Calculated properties

Q: What does rVV10 give for AlBN2 in P-6m2 (at 2 GPa)?
A: The cell parameter a is 2.871 angstrom, the cell parameter along the c axis is 6.650 angstrom, the mass per unit volume is 2.302 g/cc, the nearest-neighbor distance averaged over all atoms is 1.657 angstrom, the d_min(Al–first shell) is 1.657 angstrom and the first-shell Al bond distance (max.) is 1.657 angstrom.

Task: estimate the GGA-PBEsol result for MnSnNP in P3m1 (-1% uniaxial strain along [1-100]).
Answer: cell parameter a 3.299 angstrom, cell parameter along the c axis 6.732 angstrom, mass per unit volume 5.684 g/cc, nearest-neighbor distance averaged over all atoms 2.034 angstrom, d_min(P–first shell) 2.190 angstrom and first-shell P bond distance (max.) 2.192 angstrom

Q: What does LDA give for Ga₂InN₃ in P3m1?
A: The cell parameter a is 3.262 angstrom, the cell parameter along the c axis is 8.067 angstrom, the mass per unit volume is 6.617 g/cc and the nearest-neighbor distance averaged over all atoms is 1.952 angstrom.

Task: estimate the GGA-PBEsol result for Nb2O5 in I4/mmm (at 7.5 GPa).
Answer: cell parameter a 5.190 angstrom, cell parameter along the c axis 9.268 angstrom, mass per unit volume 3.536 g/cc, nearest-neighbor distance averaged over all atoms 1.873 angstrom and average distance from the Nb site to its 5 nearest neighbors 1.885 angstrom
Experiment gives Nb2O5 (phase not stated) at ambient pressure a density of 4.47 g/cm³ (given as specific gravity).

Task: estimate the GGA-PBE result for GaAl3PAs3 in Cm (-0.8% uniaxial strain along [010]).
Answer: cell parameter a 13.32 angstrom, unit cell dimension b 3.986 angstrom, cell parameter along the c axis 6.968 angstrom, mass per unit volume 3.703 g/cc, nearest-neighbor distance averaged over all atoms 2.432 angstrom and d_min(P–first shell) 2.392 angstrom

Q: What does GGA-PBEsol give for ordered AgCl₀.₆I₀.₄ in Immm ((001) plane strained biaxially by +1%)?
A: The cell parameter a is 4.086 angstrom, the unit cell dimension b is 5.775 angstrom, the cell parameter along the c axis is 19.50 angstrom, the mass per unit volume is 6.491 g/cc, the nearest-neighbor distance averaged over all atoms is 2.760 angstrom and the d_min(Cl–first shell) is 2.703 angstrom.

Task: estimate the r²SCAN result for Ge3SiO8 in C2 (+1% biaxial strain in the (001) plane).
Answer: cell parameter a 7.116 angstrom, unit cell dimension b 7.109 angstrom, cell parameter along the c axis 7.005 angstrom, mass per unit volume 3.505 g/cc, nearest-neighbor distance averaged over all atoms 1.694 angstrom and d_min(Si–first shell) 1.622 angstrom

Q: What does LDA give for HfMoN₂ in P3̄m1?
A: The cell parameter a is 2.908 angstrom, the cell parameter along the c axis is 5.730 angstrom, the mass per unit volume is 11.97 g/cc, the nearest-neighbor distance averaged over all atoms is 2.193 angstrom, the d_min(Hf–first shell) is 2.235 angstrom and the first-shell Hf bond distance (max.) is 2.235 angstrom.

Task: estimate the GGA-PBEsol result for copper aluminium ditelluride (CuAlTe₂) in P3m1 ((0001) plane strained biaxially by +1%).
Answer: cell parameter a 4.278 angstrom, cell parameter along the c axis 6.925 angstrom, mass per unit volume 5.230 g/cc, nearest-neighbor distance averaged over all atoms 2.562 angstrom, d_min(Te–first shell) 2.534 angstrom and first-shell Te bond distance (max.) 2.737 angstrom
In experiments on unstrained CuAlTe2 (chalcopyrite, I-42d), the density is 5.5 g/cm³.

Q: What does PBE+D3(BJ) give for ReSTe in P6̄m2 (external pressure of 8 GPa)?
A: The cell parameter a is 3.205 angstrom, the cell parameter along the c axis is 12.13 angstrom, the mass per unit volume is 10.64 g/cc, the nearest-neighbor distance averaged over all atoms is 2.535 angstrom, the d_min(Re–first shell) is 2.384 angstrom and the first-shell Re bond distance (max.) is 2.685 angstrom.

Task: estimate the PBE+U result for ordered Cs₀.₅K₁.₅CrF₆ in P4̄m2.
Answer: cell parameter a 6.175 angstrom and cell parameter along the c axis 8.436 angstrom

Q: What does GGA-PBE give for ordered Zr₀.₅Ti₀.₅NbSi₂ in Pmm2 (external pressure of 10 GPa)?
A: The cell parameter a is 3.595 angstrom, the unit cell dimension b is 7.535 angstrom, the cell parameter along the c axis is 4.474 angstrom, the mass per unit volume is 5.990 g/cc, the nearest-neighbor distance averaged over all atoms is 2.596 angstrom and the d_min(Si–first shell) is 2.576 angstrom.

Task: estimate the GGA-PBEsol result for CrTaC2 in R-3m (no spin).
Answer: cell parameter a 3.050 angstrom, cell parameter along the c axis 14.33 angstrom, mass per unit volume 11.09 g/cc and nearest-neighbor distance averaged over all atoms 2.104 angstrom

Task: estimate the GGA-PBEsol result for ordered Hf₀.₅Zr₀.₅Se₂ in I4̄m2 (external pressure of 1.5 GPa).
Answer: cell parameter a 5.246 angstrom, cell parameter along the c axis 10.58 angstrom, mass per unit volume 6.678 g/cc, nearest-neighbor distance averaged over all atoms 2.620 angstrom, d_min(Hf–first shell) 2.618 angstrom and first-shell Hf bond distance (max.) 2.623 angstrom

Q: What does GGA-PBE give for ordered Cd₀.₈Zn₀.₂Te in Imm2?
A: The cell parameter a is 4.596 angstrom, the unit cell dimension b is 23.03 angstrom, the cell parameter along the c axis is 6.512 angstrom, the mass per unit volume is 5.556 g/cc and the nearest-neighbor distance averaged over all atoms is 2.782 angstrom.

Task: estimate the GGA-PBEsol result for LiCl in P63mc.
Answer: cell parameter a 3.883 angstrom, cell parameter along the c axis 6.170 angstrom, mass per unit volume 1.747 g/cc and nearest-neighbor distance averaged over all atoms 2.356 angstrom
Measurements on LiCl (Fm-3m) find a density of 2.068 g/cm³ (single crystal, 295 K). Measurements on LiCl (P63mc) find a = 3.852, c = 6.118 Å (film, 223 K, powder X-ray diffraction).